DFT results

NbTi8AlCa10Si10O50 [P-1]
functional: HSE06
calculated band gap: 4.59 eV

Ge3Sb2O9 [P63/m]
functional: r2SCAN+rVV10
calculated band gap: 3.61 eV

Au3Nb2 [I4/mmm]
functional: r2SCAN+rVV10
calculated band gap: 0.00 eV

silicon monotelluride (SiTe) [Cmc2_1]
functional: r2SCAN
calculated band gap: 0.63 eV
experiment: SiTe (amorphous): optical gap = 1.24 eV (mobility edge to mobility edge transition, pump-probe reflectivity)

NaBrO2 [P21/c]
functional: HSE06
calculated band gap: 3.67 eV

wurtzite-stannite MgCu2SiS4
functional: HSE06
calculated band gap: 3.11 eV
experiment: band gap = 3.2 eV (orthorhombic)

ZnNa2Se2 [Ibam]
functional: DD-RSH-CAM with spin-orbit coupling
calculated band gap: 3.67 eV
experiment: band gap = 2.9 eV (powder, diffuse reflectance)

GaInTe3 [Cc]
functional: an optimally tuned hybrid with spin-orbit coupling
calculated band gap: 1.40 eV

AgNd2RbS4 [Cmcm]
functional: HSE06
remark: 4f levels left out
calculated band gap: 2.13 eV

Ag2ZrTeO6 [R-3]
functional: DD-r2SCANH with spin-orbit coupling
calculated band gap: 4.26 eV

LaCa3P3 [R3c]
functional: r2SCANh
calculated band gap: 1.47 eV

titanium(IV) nitrate (Ti(NO3)4) [P2_1/c]
functional: an optimally tuned hybrid
calculated band gap: 6.54 eV

ZnNi3La2 [R-3m]
functional: r2SCAN
calculated band gap: 0.00 eV

AlCr2S4 [Fd-3m]
functional: r2SCAN
calculated band gap: 0.00 eV

Mo4Ti2Si5 [Ibam]
functional: r2SCAN
calculated band gap: 0.00 eV

SnCdAg2Se3S [P1]
functional: r2SCAN+rVV10
calculated band gap: 0.59 eV

InZn2AgTe4 [I-4]
functional: r2SCAN+rVV10
calculated band gap: 0.87 eV

TaOI2 [C2/m]
functional: HSE06
calculated band gap: 1.67 eV

Bi2MnHf4 [I4/mcm]
functional: r2SCAN+rVV10
calculated band gap: 0.00 eV

Ge7WTe16 [I-4]
functional: r2SCAN+rVV10
calculated band gap: 0.16 eV

Ga2InN3 [Cmc2_1]
functional: HSE06+D3
calculated band gap: 2.33 eV

wurtzite gallium arsenide
functional: HSE06
calculated band gap: 1.44 eV
experiment: GaAs (phase not stated): band gap = 1.43 eV (near room temperature)

ZnInON [Pca21]
functional: HSE06
calculated band gap: 1.37 eV

silicon diselenide (SiSe2) [P4_2/nmc]
functional: HSE06+D3
calculated band gap: 1.80 eV
experiment: SiSe2 (phase not stated): band gap = 2.4 eV